First-principles data

Formula	Space group	System	Functional	Remark	Result	expt.
Mg3Ir	P63/mmc	+4.5% biaxial strain in the (0001) plane, other dimensions held	r2SCAN meta-GGA	-	DOS near EF (about ±0.2 eV) 0.357 states/eV per atom	-
Au₃PdSn₄	P3̄m1	-	revPBE	-	formation energy -0.2 eV/atom	-
Hf₂Ti₅N₇	C2/m	C2/m configuration, 43% heteroatomic pairs	PET-OMat-S (machine-learned potential)	-	volume 10 Å³/atom	-
RuSn₂	I4/mcm	pressurized to 10 GPa	PET-MAD-S 1.6 (machine-learned potential)	-	volume 18 Å³/atom	RuSn2 (I4/mcm) at ambient pressure: volume = 19.37 Å³/atom (diffraction)
Ti₂V₂Ru₃Co₅	P6₃/mmc	-	DFT (PBE)	-	unit cell dimension a 4.934 Å; c lattice constant 15.16 Å	-
GaAlPSb	Pmm2	+6.75% shear strain between [010] and [001]	DFT (PBEsol)	-	mean nearest-neighbor separation 2.442 Å; minimum first-shell distance around Sb 2.567 Å; longest Sb–neighbour distance in the first coordination sphere 2.635 Å	-
ordered Sn₀.₅Ge₀.₂₅Si₀.₂₅	Pmm2	-	DFT (PBE)	-	Voigt–Reuss–Hill shear modulus 30.68 GPa; Young's modulus (Voigt–Reuss–Hill average) 76.39 GPa	-
Tc₂Al	I4/mmm	-	DFT (PBEsol)	-	DOS near EF (about ±0.2 eV) 0.537 states/eV per atom; average Fermi velocity 4.364 10⁵ m/s	-
AuAlPI	R3m	-	DFT (PBE)	-	DOS near EF (about ±0.2 eV) 0.323 states/eV per atom; average Fermi velocity 4.951 10⁵ m/s	-
ordered Ga₀.₇₅Al₀.₂₅N	Cm	(001) in-plane biaxial strain of +2%	DFT (PBE)	-	strain-induced change in total energy 9.386 meV atom⁻¹; average in-plane stress (σxx + σyy)/2 (tensile > 0) 6.486 GPa	-
YSc₂Ga₃N₆	P3m1	-	DFT (PBEsol)	-	volume 11 Å³/atom	-
AgCu₅Sn₂	Pm	(001) in-plane biaxial strain of -0.5%	SevenNet-0 (machine-learned potential)	-	volume 15 Å³/atom	-
laffittite (AgHgAsS₃)	-	(010) in-plane biaxial strain of -0.8%	r2SCAN meta-GGA	-	volume 22 Å³/atom	unstrained AgHgAsS3 (Cc): volume = 21.86 Å³/atom (diffraction)
ordered CeCd₀.₅Hg₀.₅O₃	R32	biaxially strained by +3.6% in the (112̄0) plane, cell otherwise fixed	DFT (PBEsol)	-	mean nearest-neighbor separation 2.215 Å; minimum first-shell distance around O 2.180 Å; longest O–neighbour distance in the first coordination sphere 2.321 Å	-
Pb₂BiNbO₆	P4/mmm	-	r2SCAN meta-GGA	doubtful: it includes the strain energy of another functional's geometry	formation energy -1.6 eV/atom	-
Mg₃Se₂Te	P3m1	(0001) in-plane biaxial strain of +1.5%	WC	-	volume 29 Å³/atom	-